First-principles data

| Compound | Symmetry | System | measured | Method | WF [eV] |
|---|---|---|---|---|---|
| InSn(010) | Cmme, no. 67 | 9.3 Å thick film | - | DFT-PBE | 3.92 |
| Ti2WSi6 | C2/m | (001) surface, 9.1 Å film | - | DFT-PBE | 4.87 |
| Au(111) | - | 14.4 Å thick film | work function 5.26 eV (fcc, single crystal, (111) face) | DFT-PBE | 5.19 |
| MnP-type WP | Pnma | (001) surface, 12.5 Å film | - | DFT-PBEsol | 4.88 |
| ZrN | - | (10-10)-oriented film, approx. thickness 8 Å, Hf instead of the outermost Zr | - | DFT-r2SCAN | 3.87 |
| Co2FeAl | Fm-3m | (110) surface, 6.0 Å film | - | DFT-PBE | 4.75 |
| NiCo2Si6 | Immm | (100) surface, 7.5 Å film | - | DFT-PBEsol | 5.07 |
| HfVS4 | - | nanosheet | - | DFT-PBE | 5.88 |
| Co | - | (111)-oriented film, approx. thickness 8 Å, Pd instead of the outermost Co | - | AM05 | 5.10 |
| LiBeAs | - | (100)-oriented film, ~9 Å thick, indexed on the ordered crystal's axes, outermost Li replaced by Zn | - | DFT-PBE | 4.32 |
| NbP(110) | I41md, no. 109 | 7.1 Å thick film | - | PW91 | 3.99 |
| HfTeS2 | P21/m, no. 11 | nanosheet, 1L | - | optB88-vdW | 4.75 |
| Fe3Pt | - | (111)-oriented film, approx. thickness 11 Å, Ru instead of the outermost Fe | - | DFT-PBEsol | 5.35 |
| theta-Al2Cu(101) | - | 11.3 Å thick film | - | DFT-PBEsol | 4.57 |
| Be3ZnO4(010) | Amm2, no. 38 | 10.2 Å thick film | - | PBE+D3 | 4.50 |
| AgCrSe2(11-20) | R3m, no. 160 | 3.8 Å thick film | - | DFT-PBE | 4.83 |
| NbP2(100) | C2/m, no. 12 | 15.4 Å thick film | - | rev-vdW-DF2 | 4.00 |
| oP10-FeB4(010) | - | 5.3 Å thick film | - | DFT-PBEsol | 5.95 |
| C54 TiSi2(010) | - | 4.1 Å thick film | TiSi2 (Fddd): work function 3.95 eV | DFT-PBE | 4.39 |
| HfWO4 | - | (010)-oriented film, t_film ≈ 10 Å, surface ∥ parent {110}_tet | - | DFT-r2SCAN | 3.40 |
| PbSrNb2O6(100) | I-42m, no. 121 | 8.6 Å thick film | - | DFT-PBE | 3.20 |
| GaSb(100) | I-4m2, no. 119 | 16.3 Å thick film | GaSb (F-43m): work function 4 eV (single crystal, (100) face, p-type) | PBEsol+D3(BJ) | 4.31 |
| TiNbO4(100) | Imm2, no. 44 | 7.8 Å thick film | - | DFT-PBEsol | 3.39 |
| IrPdSi2(100) | Pmn21, no. 31 | 5.3 Å thick film | - | DFT-PBEsol | 4.88 |
| WSiC2(10-10) | P63mc, no. 186 | 8.1 Å thick film | - | DFT-PBE | 4.35 |
| hexagonal MoP(11-20) | - | 4.8 Å thick film | - | DFT-PBEsol | 4.79 |
| phi-AgIn2(101) | - | 6.7 Å thick film | - | WC | 3.91 |
| Ni2Cu3(001) | C2/m, no. 12 | 12.0 Å thick film | - | DFT-PBE | 4.53 |
| LaIrSi-type BaPtAs(001) | - | 13.4 Å thick film | - | BLYP | 2.62 |
| TiN(001) | - | 8.4 Å thick film | TiN (Fm-3m): work function 3.74 eV | RPBE | 2.53 |
| Ti2SiGe(110) | P2/m, no. 10 | 9.1 Å thick film | - | DFT-r2SCAN | 4.57 |
| W(110) | - | 11.2 Å thick film | work function 5.25 eV (bcc, (110) face, thermionic emission) | DFT-PBEsol | 4.88 |